DFT results

wurtzite HgS by PET-OMAD-S (machine-learned potential) (remark: without LO-TO splitting) → top optical phonon 285 cm-1; vs lab value: HgS (P3121): highest zone-centre phonon = 342 cm⁻¹ (Raman and infrared spectroscopy)
ZnPt (space group #187) by DFT-PBEsol (remark: without LO-TO splitting) → top optical phonon 238 cm-1
LiCaF3 (space group #221) by DFT-PBEsol (remark: without LO-TO splitting) → top optical phonon 585 cm-1
CaMg2Bi2 (space group #164) by DFT-PBEsol (remark: without LO-TO splitting) → top optical phonon 233 cm-1
ordered Hg0.5Cd0.5S (space group #160) by DFT-PBEsol (remark: without LO-TO splitting) → top optical phonon 291 cm-1
TaWN (space group P3m1), on the lattice of TaWC by PET-MAD-S 1.6 (machine-learned potential) (remark: without LO-TO splitting) → top optical phonon 512 cm-1
ordered InP0.5As0.5 (space group #122) by DFT-PBEsol (remark: without LO-TO splitting) → top optical phonon 315 cm-1
B2 PdCu, (001) in-plane biaxial strain of +1.2% by SevenNet-0 (machine-learned potential) (remark: without LO-TO splitting) → top optical phonon 193 cm-1
TaTiC2 (space group #166) by DFT-PBEsol (remark: without LO-TO splitting) → top optical phonon 727 cm-1
alpha-LiAlO2, uniaxial strain ε = -4.5% along [0001] by rigid-ion Morse (force field) (remark: without LO-TO splitting) → top optical phonon 878 cm-1
PdB (space group #62) by DFT-PBEsol (remark: without LO-TO splitting) → top optical phonon 763 cm-1
RhNiAl2 (space group P4/mmm) by DFT-PBEsol (remark: without LO-TO splitting) → top optical phonon 402 cm-1
tetragonal PdO by DFT (r2SCAN) (remark: without LO-TO splitting) → top optical phonon 607 cm-1; vs lab value: highest zone-centre phonon = 651 cm⁻¹ (single crystal, polarized Raman scattering)
c-BN, uniaxial strain ε = -1.5% along [110] by DFT-PBEsol (remark: without LO-TO splitting) → top optical phonon 1083 cm-1; vs lab value: unstrained BN (zinc blende (cubic), F-43m): highest zone-centre phonon = 1056 cm⁻¹ (Raman scattering)
TaMoN2 (space group #187) by PET-OMat-S (machine-learned potential) (remark: without LO-TO splitting) → top optical phonon 603 cm-1
Pt2Ga3 (space group #164) by PET-OMAD-S (machine-learned potential) (remark: without LO-TO splitting) → top optical phonon 215 cm-1
D022 TiAl3 (space group I4/mmm), +0.75% biaxial strain in the (001) plane by SevenNet-l3i5 (machine-learned potential) (remark: without LO-TO splitting) → top optical phonon 311 cm-1
SrSn2Sb2 (space group #164) by DFT-PBEsol (remark: without LO-TO splitting) → top optical phonon 128 cm-1
IrRhCu6 (space group #187) by MACE-MPA-0 (machine-learned potential) (remark: without LO-TO splitting) → top optical phonon 232 cm-1
antiperovskite La3InN (space group Pm-3m) by DFT-PBEsol (remark: without LO-TO splitting) → top optical phonon 313 cm-1
calcite CaCO3 (space group #167), pressurized to 5 GPa by DFT-PBEsol (remark: without LO-TO splitting) → top optical phonon 1461 cm-1; vs lab value: CaCO3 (calcite, R-3c): highest zone-centre phonon = 1440 cm⁻¹ (powder, film, micro-Raman)
delafossite CuAlO2 (space group R-3m) by DFT-PBEsol (remark: without LO-TO splitting) → top optical phonon 754 cm-1; vs lab value: highest zone-centre phonon = 767 cm⁻¹ (delafossite, powder, Raman spectroscopy)
cubic SrF2 (space group #225) by DFT-PBEsol (remark: without LO-TO splitting) → top optical phonon 283 cm-1; vs lab value: highest zone-centre phonon = 383 cm⁻¹ (fluorite, 300 K)
rock-salt ZrN by WC (remark: without LO-TO splitting) → top optical phonon 497 cm-1